crystal	space group	case	theory	remark	result	experiment
tetragonal SnNa$_{2}$MgS$_{4}$	I-4	-	r²SCAN	-	hole effective mass m$_{h}$* harmonically averaged over directions 0.816 m₀; Voigt–Reuss–Hill shear modulus 9.21 GPa; Young's modulus (Voigt–Reuss–Hill average) 24.90 GPa; elastic modulus C$_{11}$ 61.62 GPa; elastic modulus C$_{12}$ 25.69 GPa	-
Al5P2BiSb2	R3m	-	r²SCAN	-	hole effective mass m$_{h}$* harmonically averaged over directions 0.197 m₀	-
monoclinic Y$_{2}$Li$_{2}$SiS$_{6}$	Cc	-	PBEsol	doubtful	hole effective mass m$_{h}$* harmonically averaged over directions 2.503 m₀	-
cubic RbCs$_{3}$Br$_{4}$	Im-3m	-	PBEsol	-	hole effective mass m$_{h}$* harmonically averaged over directions 1.328 m₀; Voigt–Reuss–Hill shear modulus 9.57 GPa; Young's modulus (Voigt–Reuss–Hill average) 23.95 GPa; elastic modulus C$_{11}$ 32.19 GPa; elastic modulus C$_{12}$ 7.96 GPa	-
orthorhombic Lu$_{2}$Ba$_{2}$O$_{5}$	Ima2	+1.5% equibiaxial strain in (100), other strain components zero	PBEsol	doubtful	hole effective mass m$_{h}$* harmonically averaged over directions 0.859 m₀	-
As4Se2S3	C2/c	-1.2% uniaxial strain along [100]	MGGAC	doubtful	hole effective mass m$_{h}$* harmonically averaged over directions 0.568 m₀	-
AlWN3	Pmc21	-	PBEsol	-	hole effective mass m$_{h}$* harmonically averaged over directions 0.856 m₀; median energy of optical excitations 4.870 eV	-
Cd4Zn4Se7Te	Pmm2	+3% shear strain between [001] and [100]	r²SCAN	-	hole effective mass m$_{h}$* harmonically averaged over directions 0.274 m₀; energy relative to the unstrained structure 2.072 meV atom⁻¹; shear stress 0.834 GPa	-
orthorhombic bismuth antimonate (BiSbO$_{4}$)	Cmmm	-	r²SCAN	-	hole effective mass m$_{h}$* harmonically averaged over directions 0.698 m₀; median energy of optical excitations 6.524 eV	-
tetragonal Sc$_{2}$Sr$_{2}$O$_{5}$	P4/mmm	-	MS2	doubtful	hole effective mass m$_{h}$* harmonically averaged over directions 1.170 m₀	-
CsAlS2	C2/c	-2.25% uniaxial strain along [010]	PBEsol	doubtful	hole effective mass m$_{h}$* harmonically averaged over directions 1.911 m₀	-
trigonal AlGa$_{3}$TeSe$_{3}$	P3m1	2 GPa	rev-vdW-DF2	-	hole effective mass m$_{h}$* harmonically averaged over directions 0.156 m₀	-
C18H12N4	P-1	+1.5% biaxial strain in the (001) plane	r²SCAN+D3(BJ)	doubtful	hole effective mass m$_{h}$* harmonically averaged over directions 0.861 m₀	-
triclinic C$_{8}$H$_{12}$N$_{4}$	P-1	uniaxial strain ∥ [001]: -1.2%	rVV10	doubtful	hole effective mass m$_{h}$* harmonically averaged over directions 7.320 m₀	-
Hf2SnS2Se4	P3m1	at 1 GPa	r²SCAN+D3(BJ)	-	hole effective mass m$_{h}$* harmonically averaged over directions 0.294 m₀	-
monoclinic PtHfS$_{2}$Se$_{2}$	Cm	-	optB88-vdW	doubtful	hole effective mass m$_{h}$* harmonically averaged over directions 1.401 m₀	-
orthorhombic GaZnF$_{5}$	Immm	uniaxial strain ∥ [100]: -1.5%	r²SCAN	-	hole effective mass m$_{h}$* harmonically averaged over directions 1.807 m₀; uniaxial normal stress (compression negative) -3.609 GPa	-
In2SeS	R3m	-	r²SCAN+D3(BJ)	-	hole effective mass m$_{h}$* harmonically averaged over directions 0.283 m₀	-
monoclinic titanium trisulphide (TiS$_{3}$)	P2$_{1}$/m	+3% shear, axes [010] and [001]	rev-vdW-DF2	doubtful: the gap is so narrow that the bands may be inverted	hole effective mass m$_{h}$* harmonically averaged over directions 0.700 m₀	unstrained TiS3 (P21/m): hole mass 0.95 m_e (along b, nano-ARPES)
orthorhombic AgCuSb$_{2}$O$_{4}$	Pmn2$_{1}$	-	PBEsol+U	-	hole effective mass m$_{h}$* harmonically averaged over directions 3.033 m₀	-
orthorhombic bismuth orthoniobate (BiNbO$_{4}$)	Cmc2$_{1}$	uniaxial strain ∥ [010]: -2%	PBEsol	-	hole effective mass m$_{h}$* harmonically averaged over directions 1.470 m₀; energy relative to the unstrained structure 2.183 meV atom⁻¹; uniaxial normal stress (compression negative) -2.228 GPa	-
trigonal Zn$_{5}$MgS$_{4}$Se$_{2}$	P3m1	4 GPa	PBEsol	-	hole effective mass m$_{h}$* harmonically averaged over directions 0.396 m₀	-
orthorhombic AgNa$_{2}$P	Cmcm	-	LDA	doubtful	hole effective mass m$_{h}$* harmonically averaged over directions 0.441 m₀	-
Cu4Al2InBS8	C2	-0.5% biaxial strain in the (001) plane	TM	-	hole effective mass m$_{h}$* harmonically averaged over directions 0.878 m₀	-
orthorhombic BiSbTe	Pnma	-	vdW-DF2	-	hole effective mass m$_{h}$* harmonically averaged over directions 0.204 m₀; Voigt–Reuss–Hill shear modulus 8.62 GPa; Young's modulus (Voigt–Reuss–Hill average) 22.03 GPa; Poisson's ratio (Voigt–Reuss–Hill average) 0.277; polycrystalline longitudinal sound velocity 2.102 km/s	-
hexagonal CdCaOS	P6$_{3}$mc	uniaxial ε_[0001] = +1.5%, ε$_{⊥}$ = 0	SCAN	-	hole effective mass m$_{h}$* harmonically averaged over directions 0.557 m₀	-
CsRbO8BrCl	R3m	-	vdW-DF	doubtful	hole effective mass m$_{h}$* harmonically averaged over directions 5.927 m₀	-
triclinic PdZrHfS$_{6}$	P1	biaxial ε$_{∥}$ = +1%, (010) plane	r²SCAN	-	hole effective mass m$_{h}$* harmonically averaged over directions 0.929 m₀	-
tetragonal Ba$_{2}$AgLiTe$_{2}$F$_{2}$	P-4m2	-	r²SCAN	-	hole effective mass m$_{h}$* harmonically averaged over directions 0.573 m₀	-
monoclinic Mo$_{4}$ZrHfO$_{16}$	C2	biaxial ε$_{∥}$ = +0.5%, (001) plane	r²SCAN	doubtful	hole effective mass m$_{h}$* harmonically averaged over directions 2.075 m₀	-
monoclinic C$_{4}$H$_{7}$I$_{2}$NS$_{2}$	Cc	2.5 GPa	LDA	-	hole effective mass m$_{h}$* harmonically averaged over directions 2.006 m₀	-
monoclinic dibarium trisilicate (Ba$_{2}$Si$_{3}$O$_{8}$)	P2$_{1}$	-	r²SCAN	doubtful	hole effective mass m$_{h}$* harmonically averaged over directions 5.280 m₀	-